{"compound": "BaSrZr2O6", "space_group": "Pmm2", "method": "rigid-ion Morse (force field)", "remark": "doubtful", "Hill-averaged shear modulus GH [GPa]": 101.7, "polycrystalline Young's modulus (Hill) [GPa]": 257.0, "Poisson's ratio (Hill)": 0.263, "polycrystalline longitudinal sound velocity [km/s]": 7.429, "transverse wave speed cT in a polycrystalline solid [km/s]": 4.212, "elastic-constant Debye temperature TD [K]": 570.8}
{"compound": "Mg₃Cu₃P₄", "space_group": "No. 215", "method": "MACE-MPA-0 (machine-learned potential)", "V/N [Å3/atom]": 18.2}
{"compound": "C₂BrNO", "space_group": "No. 2", "system": "at the lattice parameters of C₂ClNO", "method": "r2SCAN+rVV10", "CBM effective mass [m_e]": 2.01}
{"compound": "RuFeP₄", "space_group": "No. 10", "system": "biaxially strained by -1% in the (001) plane", "method": "MACE-MPA-0 (machine-learned potential)", "elastic strain energy [meV per atom]": 3.447, "mean in-plane stress σ∥ (positive = tensile) [GPa]": -4.084}
{"compound": "Cs₂TeCl₄I₂", "space_group": "No. 87", "method": "DFT (LDA)", "calculated minimum vertical band gap [eV]": 1.900}
{"compound": "FePd₆Ru", "space_group": "No. 123", "method": "MACE-MPA-0 (machine-learned potential)", "Hill-averaged shear modulus GH [GPa]": 79.40, "polycrystalline Young's modulus (Hill) [GPa]": 207.5, "single-crystal elastic constant C11 [GPa]": 239.2, "single-crystal elastic constant C12 [GPa]": 152.4, "single-crystal elastic constant C13 [GPa]": 145.8, "single-crystal elastic constant C33 [GPa]": 246.2}
{"compound": "CdSiAsP", "space_group": "I212121", "method": "DFT-PBEsol", "V/N [Å3/atom]": 22.3}
{"compound": "HfNb₂Si₂C₅", "space_group": "No. 160", "system": "biaxially strained by -1.5% in the (0001) plane", "method": "PET-OMAD-S (machine-learned potential)", "V/N [Å3/atom]": 12.6}
{"compound": "LiVOsSn", "space_group": "No. 216", "system": "at the lattice parameters of LiNbOsSn", "method": "DFT-PBEsol", "mean nearest-neighbour (NN) spacing [Å]": 2.725, "mean distance d_avg of the 8 nearest atoms from the V site [Å]": 2.725}
{"compound": "KNaSrCaI6", "space_group": "R3", "method": "rMS-RPBEl", "CBM effective mass [m_e]": 0.35}
{"compound": "CsRbSnI₆", "space_group": "No. 131", "method": "vdW-DF2", "V/N [Å3/atom]": 48.0}
{"compound": "Cs₂AgRhCl₆", "space_group": "No. 225", "method": "rSCAN", "calculated minimum vertical band gap [eV]": 0.975}
{"compound": "ordered Ba₀.₅Sr₀.₅Sn₂", "space_group": "No. 10", "method": "DFT-r2SCAN", "calculated band gap [eV]": 0.00}
{"compound": "RuCu₅Pd₃", "space_group": "No. 44", "method": "DFT-PBEsol", "DOS within ~0.2 eV of EF [states/eV per atom]": 0.934, "spin polarization ratio near the Fermi energy [%]": -23.06, "largest single-site spin moment (m_max) [μB]": 0.828}
{"compound": "CoNi5O8", "space_group": "F-43m", "method": "DFT-PBEsol", "remark": "doubtful", "V/N [Å3/atom]": 9.3}
{"compound": "BaCuSO", "space_group": "No. 47", "method": "DFT-HSE06", "DOS within ~0.2 eV of EF [states/eV per atom]": 0.206, "mean Fermi velocity ⟨vF⟩ [10⁵ m/s]": 7.164}
{"compound": "HfIrSn", "space_group": "No. 216", "method": "DFT-PBEsol", "DOS within ~0.2 eV of EF [states/eV per atom]": 1.305, "mean Fermi velocity ⟨vF⟩ [10⁵ m/s]": 2.636, "energy per atom referenced to the P-62m structure [meV per atom]": 17.99}
{"compound": "D022 VAl3", "space_group": "I4/mmm", "system": "+2% biaxial strain in the (110) plane", "method": "DFT (LDA)", "V/N [Å3/atom]": 14.6}
{"compound": "MoMn2Ga", "space_group": "Fm-3m", "method": "DFT-HSE06", "remark": "doubtful", "DOS within ~0.2 eV of EF [states/eV per atom]": 0.368, "spin polarization ratio near the Fermi energy [%]": -30.94, "largest single-site spin moment (m_max) [μB]": 3.855}
{"compound": "Be₂SbN₃", "space_group": "No. 36", "method": "DFT-HSE06", "V/N [Å3/atom]": 9.6}
{"compound": "Mo₆InSi", "space_group": "No. 123", "method": "DFT-r2SCAN", "density [g/cm3]": 9.525, "mean nearest-neighbour (NN) spacing [Å]": 2.696, "lattice parameter a [Å]": 4.347, "c-axis length [Å]": 6.630, "mean distance d_avg of the 12 nearest atoms from the In site [Å]": 2.900}
{"compound": "iron(III) phosphate", "space_group": "No. 5", "method": "LC-ωPBE", "largest single-site spin moment (m_max) [μB]": 4.219, "observed": "FePO4 (Pnma): ordered moment = 4.15 μB (for Fe, at 2 K, by neutron diffraction, on a powder)"}
{"compound": "ZrSnSSe₃", "system": "free-standing 2D crystal", "method": "DFT (LDA)", "remark": "doubtful", "electron work function [eV]": 5.99}
{"compound": "Cs₂TeCl₄Br₂", "space_group": "No. 139", "method": "optB88-vdW", "CBM effective mass [m_e]": 0.51}